Computed values

IrSi2V (Pmc21), -1% biaxial strain parallel to (001) by DFT (r2SCAN) -> near-Fermi-level density of states (DOS, window half-width ≈ 0.2 eV) 0.420 states/eV per atom, strain energy per atom 2.749 meV/atom, mean in-plane stress σ_∥ (positive = tensile) -3.106 GPa
vanadium nitride (VN) (P-6m2), same cell size and shape as TaN by DFT (PBE) -> density of states at the Fermi energy 0.146 states/eV per atom
hafnium carbide (HfC) (P3m1) by optB88-vdW -> formation enthalpy 0.25 eV atom⁻¹ [experimental value: HfC (Fm-3m): formation enthalpy -208 kJ/mol (298 K)]
Al2Cu (P4/mmm) by EAM (force field) -> lowest optical phonon frequency at Γ (imaginary shown as negative) 77.69 1/cm
AlCuSSe (R3m), -1.5% biaxial strain parallel to (11-20) by PBEsol+D3(BJ) -> strain energy per atom 3.521 meV/atom, mean in-plane stress σ_∥ (positive = tensile) -1.785 GPa
GeO6SnZn2 (R3) by DFT (PBEsol) (remark: without LO-TO splitting) -> highest optical phonon frequency at Γ 694 1/cm
ordered AlP0.5As0.5 (R3m) by r2SCAN+D3(BJ) -> hole conductivity effective mass (directional harmonic mean) 0.309 m₀
ZnGeO2 (C2/m) by PBE0@PBE -> computed direct gap E_g,dir 3.196 eV
cubic CaTiO3 (Pm-3m), at 6 GPa by DFT-LDA -> hole conductivity effective mass (directional harmonic mean) 1.073 m₀
IrPd (R-3m), -1.2% biaxial strain parallel to (0001) by DFT (PBEsol) -> near-Fermi-level density of states (DOS, window half-width ≈ 0.2 eV) 1.267 states/eV per atom, average v_F 4.028 10⁵ m/s, strain energy per atom 8.075 meV/atom, mean in-plane stress σ_∥ (positive = tensile) -7.641 GPa
In3SSe2, 2D sheet by DFT (PBE) (remark: doubtful) -> ionization potential 5.99 eV
Bi2Ni6Sc (P3m1) by DFT (PBE) -> a-axis length 4.987 Å, c-axis length 12.43 Å
BrCl2CsPb (P4/mmm), uniaxially strained by -2% along [100] by DFT (PBE) -> lowest optical phonon frequency at Γ (imaginary shown as negative) -32.73 1/cm
Mn2O5Sr2 (Pbam), FM spin arrangement by DFT (PBEsol) -> cell volume per atom 12.4 Å³ per atom [experimental value: Mn2O5Sr2 (Pbam): volume 12.58 Å³/atom (diffraction)]
Bi3SbSe6, 2D sheet by r2SCAN+rVV10 (remark: doubtful) -> ionization potential 5.90 eV
O6V3Y (R3) by PET-OMat-S (machine-learned potential) -> C44 54.18 GPa
NiPd (P-3m1), (0001)-plane biaxial strain: -3%, cell clamped out of plane by DFT (PBEsol) -> near-Fermi-level density of states (DOS, window half-width ≈ 0.2 eV) 1.841 states/eV per atom, average v_F 2.315 10⁵ m/s, spin polarization near E_F -70.72 %, max. atomic spin moment m_s 0.764 μ_B, strain energy per atom 37.18 meV/atom, mean in-plane stress σ_∥ (positive = tensile) -17.05 GPa
aluminum tantalate (AlTaO4) (Pnc2) by DFT (r2SCAN) -> formation enthalpy -3.17 eV atom⁻¹
IrPt2Si4Ti (Pm) by MACE-MPA-0 (machine-learned potential) -> cell volume per atom 15.1 Å³ per atom
vanadium disulfide (VS2), 2D sheet, biaxial in-plane strain ε = +2% by DFT (r2SCAN) -> max. atomic spin moment m_s 0.966 μ_B, strain energy per atom 10.04 meV/atom, mean in-plane stress (σ_xx + σ_yy)/2 (negative in compression) 2.640 N/m
B2MnMo2 (P4/mbm) by DFT (PBE) -> formation enthalpy -0.47 eV atom⁻¹
CeCu2LaSn2 (P-6m2) by DFT (r2SCAN) -> net spin moment 0.17 μB per atom
CrMoSe12TeW (P4) by DFT (PBEsol) -> near-Fermi-level density of states (DOS, window half-width ≈ 0.4 eV) 0.276 states/eV per atom
ordered Hf0.5Ti0.5N (P4/mmm), same cell size and shape as HfZrN2 by PET-MAD-S 1.6 (machine-learned potential) -> VRH shear modulus G 115.5 GPa, Hill Young's modulus E_H 280.8 GPa, C11 314.7 GPa, C12 102.0 GPa, C13 73.71 GPa, C33 354.0 GPa
Ge2TiV (Cmmm) by PET-OMat-S (machine-learned potential) -> cell volume per atom 15.4 Å³ per atom
iron(III) tantalate (FeTaO4) (P2/c) by LAK -> net spin moment 0.83 μB per atom
Cd2F6Pb (I4/mmm), +3% biaxial strain parallel to (001) by DFT (PBE) -> computed bandgap energy 2.35 eV
D03 Fe3Ga by PET-OMat-S (machine-learned potential) -> B_0 104 GPa
Sc3TiAl2O9 (P4/mmm) by DFT (PBEsol) -> cell volume per atom 10.1 Å³ per atom
Cu2PbS2 (I4/mmm) by DFT (r2SCAN) -> cell volume per atom 17.9 Å³ per atom
Ge2N8Si3Sn (Pm), (010)-plane biaxial strain: +2.4%, cell clamped out of plane by HSE06@PBE -> computed direct gap E_g,dir 3.240 eV
O4TiV (Cm), uniaxially strained by +2% along [010] by DFT (PBE) -> cell volume per atom 12.0 Å³ per atom